Computed values

Compound & Symmetry & System & measured & Functional & Remark & Cell volume per atom [Å3/atom] \\
\hline
rhombohedral ordered PbSnSe0.25Te1.75 & R3m, No. 160 & at 6 GPa & - & MACE-MPA-0 (machine-learned potential) & - & 29.7 \\
Ag2GeSSe2 & Cmc21 & - & - & PET-OMAD-S (machine-learned potential) & - & 23.5 \\
C16H8F4I2N2O2 & P-1 & - & volume = 12.67 Å³/atom (90 K, diffraction) & r2SCAN+D4 & - & 12.7 \\
orthorhombic NaAs3O4Br2 & Amm2, No. 38 & - & - & MACE-MPA-0 (machine-learned potential) & - & 16.5 \\
rhombohedral CAl4Cl6O & R3m, No. 160 & at 2 GPa & - & rVV10 & - & 23.6 \\
TiZnCd2In3 & C2/m & - & - & PBEsol & - & 21.4 \\
cubic PtCd7 & Fm-3m, No. 225 & - & - & SevenNet-l3i5 (machine-learned potential) & - & 20.4 \\
rhombohedral Co2NiAl2 & R3m, No. 160 & - & - & EAM (force field) & - & 12.7 \\
trigonal VMo2Si3C6 & P3m1, No. 156 & - & - & mBEEF & - & 11.2 \\
hexagonal Hf3Pd2Pb3 & P-62m, No. 189 & - & - & HSE06 & - & 21.2 \\
tetragonal Mn2CuCoSe4 & P-42m, No. 111 & - & - & MACE-MPA-0 (machine-learned potential) & - & 22.9 \\
orthorhombic Ba4TiRuO8 & Cmmm, No. 65 & -1.5% uniaxial strain along [010] & - & MACE-MPA-0 (machine-learned potential) & - & 15.8 \\
monoclinic ordered Sr0.5Ca0.5P2 & C2, No. 5 & at 3 GPa & - & r2SCAN & - & 21.1 \\
MnPdGa2 & P4/mmm & - & - & MACE-MPA-0 (machine-learned potential) & not the ground state & 14.5 \\
orthorhombic LuVPO & Pmma, No. 51 & +2% biaxial strain in the (100) plane & - & HSEsol & - & 17.2 \\
monoclinic ordered Cd0.75Hg0.25Se & Pm, No. 6 & -1.2% biaxial strain in the (100) plane & - & PBEsol & - & 27.9 \\
hexagonal Sc2Co3Fe & P63/mmc, No. 194 & - & - & r2SCAN & doubtful & 14.0 \\
rhombohedral Y4PdAu2Zn & R-3m, No. 166 & +1% uniaxial strain along [11-20] & - & PBEsol & - & 21.9 \\
monoclinic BaCa5O6 & C2/m, No. 12 & +3% biaxial strain in the (001) plane & - & r2SCAN & - & 15.7 \\
rhombohedral ordered Na0.8K0.2I & R-3m, No. 166 & - & - & PBEsol & - & 34.7 \\
Fe2PtAl3 & P4/mmm & +2% uniaxial strain along [100] & - & SOGGA & - & 12.3 \\
orthorhombic Fe6In2SnPb3 & Imm2, No. 44 & at 3 GPa & - & r2SCAN & not the ground state & 18.8 \\
monoclinic C12Cl8N4S2 & C2/m, No. 12 & - & - & vdW-DF-C09 & doubtful: it relaxed to a cell whose proportions differ from the given one's by over 8% & 15.6 \\
cubic antiperovskite Ca3SnO & - & -1.5% biaxial strain in the (110) plane & unstrained Ca3SnO (Pm-3m): volume = 22.59 Å³/atom (diffraction) & SevenNet-l3i5 (machine-learned potential) & - & 22.4 \\